Simulation summary

PW91 predicts that tetragonal CaHf₂W₂S₆ (P4/mmm) has a calculated energy band gap of 0.00 eV.
PBE+SOC predicts that cubic PbZrO₃ (Pm3̄m) (at the lattice parameters of PbTiO₃) has a calculated energy band gap of 2.19 eV.
PBE+D3(BJ) predicts that trigonal WMoS₂Se₂ (P3m1) (+1.5% equibiaxial strain in (0001), other strain components zero) has a calculated energy band gap of 0.62 eV. As measured, WMoS2Se2 (alloy, P63/mmc) has an optical gap of 1.74 eV (nanostructure, UV-Vis absorbance).
DFT-HSE06 predicts that cinnabar-type HgSe (P3221) has a calculated energy band gap of 1.15 eV. In experiments on HgSe (F-43m), the band gap is 0.0 eV (zero-gap material).
HSEsol gives zinc-blende GaP a calculated energy band gap of 2.19 eV. Measurements on it find a band gap of 2.24 eV (sphalerite, 298 K).
DFT-PBE predicts that WVCN (Pm) (on the lattice of WNbCN) has a calculated energy band gap of 0.00 eV.
rSCAN predicts that monoclinic TaNbO₅ (Pm) (pressurized to 12 GPa) has a calculated energy band gap of 3.18 eV.
DFT-r2SCAN gives trigonal TiSnO (P3m1) a calculated energy band gap of 0.00 eV.